Computed values

antifluorite dimagnesium stannide, ε_biax = +3% in the (001) plane, all other strains zero
functional: DFT-PBEsol
remark: without LO-TO splitting
highest optical phonon frequency at Γ: 209 cm⁻¹
observed: unstrained Mg2Sn (antifluorite, Fm-3m): highest zone-centre phonon = 221 cm⁻¹ (ceramic, 300 K, Raman spectroscopy)

ordered In0.5Ga0.5N [P3m1, No. 156]
functional: DFT-PBE
remark: without LO-TO splitting
highest optical phonon frequency at Γ: 622 cm⁻¹

HT-lithium cobalt dioxide, -0.75% isotropic strain within the (0001) plane
functional: DFT-PBEsol
remark: without LO-TO splitting
highest optical phonon frequency at Γ: 593 cm⁻¹
observed: unstrained LiCoO2 (rhombohedral layered, R-3m): highest zone-centre phonon = 595 cm⁻¹ (Raman spectroscopy)

fluorite-type mercury difluoride, under an applied pressure of 3 GPa
functional: DFT-PBEsol
remark: without LO-TO splitting
highest optical phonon frequency at Γ: 253 cm⁻¹

Al2RhLi [Fm-3m, No. 225]
functional: PET-OMAD-S (machine-learned potential)
remark: without LO-TO splitting
highest optical phonon frequency at Γ: 446 cm⁻¹

rock-salt hafnium(IV) carbide [Fm-3m, No. 225]
functional: PET-OMAD-S (machine-learned potential)
remark: without LO-TO splitting
highest optical phonon frequency at Γ: 401 cm⁻¹

L12 Al3Li
functional: PET-OMAD-S (machine-learned potential)
remark: without LO-TO splitting
highest optical phonon frequency at Γ: 365 cm⁻¹

MgZn2Se3 [I-4m2], on the lattice of MgZn2S3
functional: DFT-PBEsol
remark: without LO-TO splitting
highest optical phonon frequency at Γ: 389 cm⁻¹

Y2C [R-3m], +1.5% uniaxial strain along [0001]
functional: DFT-r2SCAN
remark: without LO-TO splitting
highest optical phonon frequency at Γ: 400 cm⁻¹

PdLi [P-6m2, No. 187]
functional: DFT-PBEsol
remark: without LO-TO splitting
highest optical phonon frequency at Γ: 410 cm⁻¹

cubic strontium difluoride
functional: DFT-PBEsol
remark: without LO-TO splitting
highest optical phonon frequency at Γ: 283 cm⁻¹
observed: highest zone-centre phonon = 383 cm⁻¹ (fluorite, 300 K)

zinc-blende mercury(II) sulfide, under an applied pressure of 2 GPa
functional: DFT-PBEsol
remark: without LO-TO splitting
highest optical phonon frequency at Γ: 185 cm⁻¹
observed: HgS (F-43m): highest zone-centre phonon = 177 cm⁻¹ (film, optical spectra)